DFT results

Crystal & Space group & System & Functional & Remark & Result & measured \\
\hline
B$_{2}$PSb & R3m & Ge$_\text{P}$ defect (site 2 of 2), 1 in 18 & DFT-PBEsol & - & calculated largest eigenvalue gap in the neighborhood of the Fermi level 0.289 eV; calculated ε(lowest unoccupied) − ε(highest occupied) 0.000 eV & - \\
Cd$_{2}$ZnS$_{2}$Te(010) surface & Imm2 & 6.3 Å film & DFT-HSE06 & - & ionization energy 5.6 eV & - \\
Zr$_{6}$Ti$_{10}$PN$_{15}$ & C222 & - & DFT-r2SCAN & - & a 6.273 Å; b lattice parameter 17.78 Å; cell parameter along the c axis 6.273 Å & - \\
PdNi$_{7}$ & P4/mmm & Pt$_\text{Ni}$ defect (site 3 of 4), 14.3% Pt & DFT-PBEsol & - & electronic density of states near the Fermi level (within about 0.4 eV) 1.520 states/eV per atom; spin polarization near the Fermi level -57.52 %; total spin magnetic moment of the cell 4.526 μ_B; maximum spin magnetic moment on a single atom 0.751 μ_B & - \\
In$_{5}$AlAs$_{2}$P$_{4}$ & P1 & - & DFT-PBEsol & - & atomic volume 25 Å³/atom & - \\
ZnWO4 & P2/c & - & DFT-r2SCAN & - & a 4.674 Å; b lattice parameter 5.725 Å; cell parameter along the c axis 4.913 Å & a = 4.699, b = 5.729, c = 4.937 Å (single crystal, 293 K, single-crystal X-ray diffraction, on the paper's own axes) \\
In2SnGeTe4 & P2/m & Si substituting for Ge, 1 in 4 & PET-OMat-S (machine-learned potential) & - & ΔE$_{sub}$ 0.7 eV & - \\
RhPd & - & (0001) film, about 9 Å thick ({0001} on the underlying hexagonal axes) & DFT-HSE06 & - & vacuum work function 5.2 eV & - \\
LaCu$_{2}$P$_{2}$ & - & (10-11) film, about 12 Å thick (on the ordered crystal's own axes) & DFT-HSE06 & - & vacuum work function 4.3 eV & - \\
BaCaMgAu$_{2}$ & I$\bar{4}$m2 & V$_\text{Ba}^{0}$ defect, 25-atom cell & r²SCAN+SOC & - & electronic density of states near the Fermi level (within about 0.4 eV) 0.554 states/eV per atom & - \\
L11 PtCu & R-3m & - & SG4 & - & electronic density of states near the Fermi level (within about 0.4 eV) 0.541 states/eV per atom & - \\
La$_{3}$PdSn$_{3}$Ge$_{2}$ & P31m & Pd$_\text{Ge}^{0}$ defect, 27-atom cell & optB88-vdW & - & electronic density of states near the Fermi level (within about 0.4 eV) 0.532 states/eV per atom & - \\
Nb$_{13}$Rh$_{3}$ & Amm2 & Au$_\text{Rh}$ defect (next to 12 Nb and 2 Rh), 1 in 6 & r²SCAN+SOC & doubtful: it includes the strain energy of another functional's geometry & ΔE$_{sub}$ 0.6 eV & - \\
kesterite BeCu$_{2}$SnSe$_{4}$ & - & Pb$_\text{Sn}$ defect, 1 in 4 & DFT-HSE06 & doubtful & calculated largest eigenvalue gap in the neighborhood of the Fermi level 0.579 eV & - \\
Hf2Ta2C3 & C2/m & - & DFT-PBEsol & - & θ$_{D}$^el 470.6 K & - \\
WRuNi$_{2}$(100) surface & I$\bar{4}$m2 & 5.5 Å film & DFT-HSE06 & - & vacuum work function 4.6 eV & - \\
Mn$_{3}$N$_{2}$ & P4/mmm & - & PBEsol+DMFT & - & largest long-lived d-shell local moment in the paramagnetic state 4.194 μ_B; largest instantaneous d-shell magnetic moment 4.300 μ_B & - \\
KFeO2 & I-42d & - & r²SCAN+rVV10 & - & maximum spin magnetic moment on a single atom 3.637 μ_B & KFeO2 (Pbca): ordered moment 3.91 μB (for Fe) \\
Sc$_{3}$NiZn$_{2}$ & P4/mmm & - & SG4 & - & electronic density of states near the Fermi level (within about 0.2 eV) 0.779 states/eV per atom & - \\
K$_{4}$H$_{2}$ClBr & P2/m & F$_\text{i}^{0}$ defect, 32-atom cell & DFT-PBEsol & - & total spin magnetic moment of the cell 1 μ_B & - \\
delta-Al$_{3}$Ni$_{2}$ & - & Mn$_\text{Al}$ defect (6-fold site), 1 in 18 & TM & - & electronic density of states near the Fermi level (within about 0.4 eV) 0.339 states/eV per atom; spin polarization near the Fermi level 2.63 %; total spin magnetic moment of the cell 4.322 μ_B; maximum spin magnetic moment on a single atom 3.589 μ_B & - \\
Fe3C-type Pt$_{3}$Si(100) surface & - & 11.0 Å film & DFT-PBEsol & - & electronic density of states near the Fermi level (within about 0.2 eV) 0.428 states/eV per atom & - \\
Sc$_{2}$TiPt$_{9}$ & P4/mmm & V$_\text{Sc}^{0}$ defect, 24-atom cell & BEEF-vdW & - & electronic density of states near the Fermi level (within about 0.4 eV) 0.716 states/eV per atom & - \\
Zr8N2O & C2/m & - & HSE12s & - & electronic density of states near the Fermi level (within about 0.4 eV) 0.454 states/eV per atom & - \\